Q: What does PBEsol give for α-Cs<sub>3</sub>Sb<sub>2</sub>Cl<sub>9</sub> (space group P321, No. 150) (at a pressure of 6 GPa)?
A: The dilatation ΔV/V is -20.17 %.

Q: What does LDA give for ordered Zr<sub>0.25</sub>Hf<sub>0.75</sub>O<sub>2</sub> (space group Immm, No. 71)?
A: The calculated minimum direct energy gap is 3.632 eV.

Task: estimate the PET-OMat-S (machine-learned potential) result for TiTa<sub>2</sub>NbO<sub>8</sub> (space group C2/m, No. 12).
Answer: modulus of rigidity (Hill average) 88.42 GPa, Young's modulus (Voigt–Reuss–Hill average) 232.2 GPa, Poisson's ratio (Voigt–Reuss–Hill average) 0.313, polycrystalline longitudinal sound velocity 6.646 km s⁻¹, polycrystalline transverse sound velocity 3.467 km s⁻¹ and θ<sub>D</sub> from the mean sound velocity 506.4 K

Task: estimate the PBEsol result for rutile SnO<sub>2</sub> (uniaxial [001] strain of -2%).
Answer: lowest Γ-point phonon frequency excluding acoustic modes (imaginary reported as negative) 97.97 1/cm

Q: What does PBEsol give for ZnInAlO<sub>4</sub> (space group Imma, No. 74) (uniaxial [010] strain of -3%)?
A: The volume per atom is 11 A^3/atom.

Q: What does PBEsol give for SrNiSi2O6 (space group C2/c) (on the lattice of CaNiSi2O6)?
A: The conduction-band effective mass is 2.60 mₑ.

Q: What does PBEsol give for PtNi<sub>3</sub>GeSi<sub>3</sub> (space group Pm, No. 6) (uniaxial [100] strain of +2%)?
A: The DOS near E<sub>F</sub> (about ±0.2 eV) is 0.310 states/eV per atom, the strain energy per atom is 2.196 meV/atom and the uniaxial stress σ (positive in tension) is 2.553 GPa.

Q: What does PET-OMat-S+D3(BJ) (machine-learned potential) give for ordered GaSe<sub>0.625</sub>S<sub>0.375</sub> (space group Pm, No. 6)?
A: The enthalpy of formation is -0.6 eV atom⁻¹.

Experimentally, unstrained SiO2 (P3221) has a volume of 13.03 Å³/atom (diffraction).
Task: estimate the PET-MAD-S 1.6 (machine-learned potential) result for α-quartz SiO<sub>2</sub> (space group P3<sub>2</sub>21, No. 154) (biaxially strained by +2.4% in the (10-10) plane).
Answer: volume per atom 13 A^3/atom

Task: estimate the HSE06@PBE result for Cd<sub>4</sub>S<sub>2</sub>SeTe (space group Cm, No. 8) (-3% (001) biaxial strain, out-of-plane dimension fixed).
Answer: calculated band gap 1.2 eV

Task: estimate the LAK result for MnFeGe (space group P6<sub>3</sub>/mmc, No. 194) (biaxially strained by +1% in the (0001) plane).
Answer: total magnetic moment per atom 1.9 Bohr magnetons per atom

Task: estimate the revPBE result for ScNbSn<sub>4</sub> (space group F222, No. 22) (biaxially strained by +3% in the (010) plane).
Answer: volume per atom 24 A^3/atom

Task: estimate the PBEsol result for ordered Hf<sub>0.5</sub>Zr<sub>0.5</sub>O<sub>2</sub> (space group P-4m2, No. 115) (biaxially strained by +0.8% in the (001) plane).
Answer: strain energy per atom 2.336 meV/atom and average of the two in-plane principal stresses (tension taken as positive) 4.622 GPa

Q: What does MACE-MPA-0 (machine-learned potential) give for ordered CuTe<sub>0.5</sub>Se<sub>0.5</sub> (space group P-6m2, No. 187) (biaxially strained by -1% in the (0001) plane) (remark: doubtful: it relaxed to a cell whose proportions differ from the given one's by over 8%)?
A: The strain energy per atom is 0.830 meV/atom and the average of the two in-plane principal stresses (tension taken as positive) is -0.699 GPa.

Task: estimate the PET-MAD-S 1.6 (machine-learned potential) result for HfSn<sub>3</sub>O<sub>8</sub> (space group I-42m, No. 121).
Answer: volume per atom 11 A^3/atom

Task: estimate the PBEsol result for VMoN2 (space group P4/mmm).
Answer: volume per atom 9 A^3/atom

Task: estimate the PBEsol result for a 2D sheet of I.
Answer: workfunction 5.9 eV

Task: estimate the HSE06 result for ScBa<sub>2</sub>TaO<sub>6</sub> (space group P4/mmm, No. 123) (67% unlike-species pairs, P4/mmm ordering) (remark: doubtful: it includes the strain energy of another functional's geometry).
Answer: energy relative to the ordered Pmm2 structure -38.53 meV/atom

Task: estimate the EAM (force field) result for Al<sub>3</sub>Mo<sub>2</sub> (space group Fmmm, No. 69) (remark: doubtful: it relaxed to a cell whose proportions differ from the given one's by over 8%).
Answer: volume per atom 17 A^3/atom

Q: What does PBEsol give for RuVO<sub>4</sub> (space group Cmmm, No. 65) (biaxially strained by -1% in the (001) plane)?
A: The cell length a is 6.455 Å, the lattice constant b is 6.555 Å, the length of lattice vector c is 2.778 Å, the mass density is 6.104 g/cm3, the ⟨d<sub>NN</sub>⟩ is 1.891 Å and the shortest bond length from V to its first coordination sphere is 1.874 Å.

Q: What does PET-OMat-S (machine-learned potential) give for La<sub>2</sub>FeAlO<sub>6</sub> (space group R-3, No. 148) (+1.6% (0001) biaxial strain, out-of-plane dimension fixed)?
A: The strain energy per atom is 0.856 meV/atom and the average of the two in-plane principal stresses (tension taken as positive) is 2.048 GPa.

Q: What does Tersoff (force field) give for SiGe (space group Pmm2) (+2.4% biaxial strain in the (001) plane)?
A: The lowest Γ-point phonon frequency excluding acoustic modes (imaginary reported as negative) is 124.7 1/cm.

Q: What does PBE give for AuCuSnBi (space group P2/m)?
A: The enthalpy of formation is 0.0 eV atom⁻¹.

Q: What does LDA give for HfSnO<sub>4</sub> (space group P-4m2, No. 115)?
A: The enthalpy of formation is -2.9 eV atom⁻¹.

Task: estimate the PET-OMat-S (machine-learned potential) result for MoSiC2 (space group P3m1) (-1.5% uniaxial strain along [0001]).
Answer: lowest Γ-point phonon frequency excluding acoustic modes (imaginary reported as negative) 136.1 1/cm

Q: What does LAK give for KEuHfWO<sub>6</sub> (space group F-43m, No. 216)?
A: The maximum site-projected spin moment is 6.453 μ_B.

In experiments on ZrN (Fm-3m), the volume is 11.99 Å³/atom (diffraction).
Task: estimate the PBE result for ZrN (space group P-6m2, No. 187).
Answer: volume per atom 13 A^3/atom

Task: estimate the PBE result for ordered Mg<sub>0.5</sub>Zn<sub>0.5</sub> (space group Pmma, No. 51) (remark: without LO-TO splitting).
Answer: maximum zone-center phonon frequency (no LO-TO splitting) 261 1/cm

Task: estimate the PBE result for Fe2Co2PtNi3 (space group Pmm2) (-2.4% uniaxial strain along [100], other dimensions held).
Answer: ⟨d<sub>NN</sub>⟩ 2.485 Å, shortest bond length from Pt to its first coordination sphere 2.537 Å and d<sub>max</sub> from Pt to its first coordination shell 2.610 Å

As measured, LiNi2Sn (Fm-3m) has a volume of 13.25 Å³/atom (diffraction).
Q: What does MACE-MPA-0 (machine-learned potential) give for Heusler LiNi<sub>2</sub>Sn?
A: The volume per atom is 13 A^3/atom.

When SnS (Pnma) is measured, the formation enthalpy is -100 kJ/mol (298 K).
Task: estimate the LDA result for zinc-blende SnS.
Answer: enthalpy of formation -0.2 eV atom⁻¹

Q: What does MACE-MPA-0 (machine-learned potential) give for CaCdAsI (space group P-6m2, No. 187)?
A: The lowest Γ-point phonon frequency excluding acoustic modes (imaginary reported as negative) is -58.52 1/cm.